monoclinic As₃Ba in P2₁/c
functional: revPBE0
calculated direct band gap: 2.556 eV
median of the energy distribution of optical transitions: 4.867 eV

tetragonal GeO₈SiSn₂ in I4̄
functional: LDA
calculated direct band gap: 1.652 eV

rhombohedral C₆Cu₃LiNa₂ in R32
functional: optB86b-vdW
calculated direct band gap: 1.647 eV

trigonal BaIO₆Rh in P312, under 5 GPa pressure
functional: HSE06
remark: doubtful: two programs disagree under PBEsol
calculated direct band gap: 3.940 eV

tetragonal BeTe₅Zn₄ in I4̄, lattice parameters set to BeCd₄Te₅ values
functional: HSE06
calculated direct band gap: 1.884 eV

rhombohedral Al₂As₇Ga₄In in R3m
functional: MS-B86bl
calculated direct band gap: 0.417 eV

Ni2In-type SrF2 in P63/mmc, at 12 GPa
functional: AM05
calculated direct band gap: 6.739 eV

monoclinic thiourea in P2₁/c, under 2 GPa pressure
functional: vdW-DF-C09
calculated direct band gap: 4.215 eV

monoclinic C₅H₅NO₃S in P2₁/c
functional: HSE06+D3(BJ)
calculated direct band gap: 4.349 eV

rhombohedral Ir₄S₃Sb₄Te in R3, lattice parameters set to Ir₄Bi₄TeS₃ values
functional: revPBE0
calculated direct band gap: 2.620 eV
median of the energy distribution of optical transitions: 4.896 eV

cubic Co₄MgS₈Zn in F4̄3m, -3% isotropic strain within the (111) plane
functional: WC
calculated direct band gap: 0.609 eV

trigonal AsB₆P₃Sb₂ in P3m1
functional: HSE06
calculated direct band gap: 2.047 eV
hole effective mass mh* harmonically averaged over directions: 0.283 m0

Rb3NbO4 in I-42m, +1.5% biaxial strain in the (100) plane
functional: evGW0@r²SCAN
calculated direct band gap: 5.330 eV

cubic C₂N₄Si in Pn3̄m, +3% isotropic strain within the (001) plane
functional: r2SCAN
calculated direct band gap: 4.756 eV

beta-acetonitrile (C₂H₃N) in Cmc2₁
functional: evGW0@r²SCAN
calculated direct band gap: 11.46 eV

monoclinic Cu₂GeHgS₂Te₂ in C2, lattice parameters set to Cu₂HgSnS₂Te₂ values
functional: HSE06
calculated direct band gap: 0.502 eV

monoclinic sodium octafluorotantalate in C2/c, -1% isotropic strain within the (100) plane
functional: B1WC
calculated direct band gap: 6.850 eV

rhombohedral BiCuPRb₅ in R3m
functional: HSE06
calculated direct band gap: 1.120 eV

triclinic C₆H₁₁NSe₅ in P1, under 8 GPa pressure
functional: optB88-vdW
calculated direct band gap: 1.212 eV

CsKSeF6 in P312
functional: HSE06
calculated direct band gap: 5.863 eV
median of the energy distribution of optical transitions: 11.61 eV

tetragonal H₅IrSr₂ in I4mm
functional: PBE0
calculated direct band gap: 1.929 eV

monoclinic zinc tungstate in P2/c, +1% isotropic strain within the (010) plane
functional: HSE06
calculated direct band gap: 4.505 eV
E_strained − E_unstrained: 1.782 meV per atom
mean in-plane stress (negative in compression): 2.648 GPa

triclinic C₁₆H₈N₂ in P1̄, under 1 GPa pressure
functional: HSE06+D3
calculated direct band gap: 2.133 eV
hole effective mass mh* harmonically averaged over directions: 2.497 m0

trigonal Mg₂S₃Sc₂Te₂ in P3̄m1, lattice parameters set to Mg₂Al₂S₃Te₂ values
functional: HSE12
calculated direct band gap: 2.667 eV

monoclinic C₂H₄N₄ in P2₁/c, under 0.5 GPa pressure
functional: HSEsol
calculated direct band gap: 6.123 eV
hole effective mass mh* harmonically averaged over directions: 4.677 m0

Zn6S3SeTe2 in Cm
functional: HSE06
calculated direct band gap: 1.709 eV

Ga2BPAs2 in Imm2
functional: WC
calculated direct band gap: 0.550 eV

tetragonal calcium titanate perovskite, -0.75% axial strain in the [110] direction
functional: CAM-B3LYP
calculated direct band gap: 6.916 eV
measured: unstrained CaTiO3 (orthorhombic perovskite, Pnma): smallest direct gap = 3.5 eV (Gamma-Gamma, approximate)

orthorhombic AgNaO₆Ta₂ in Amm2
functional: HSE06@PBE
calculated direct band gap: 4.051 eV

β-magnesium pyrovanadate, +1.5% isotropic strain within the (001) plane
functional: M06-SX
calculated direct band gap: 5.164 eV

Cd2BeS2Se in Imm2
functional: LDA
calculated direct band gap: 1.323 eV

YTaO4 in P-4m2, on the lattice of BiTaO4
functional: PBE0@PBE
calculated direct band gap: 5.284 eV
measured: unstrained YTaO4 (C2/c): band gap = 5.0 eV (transmittance)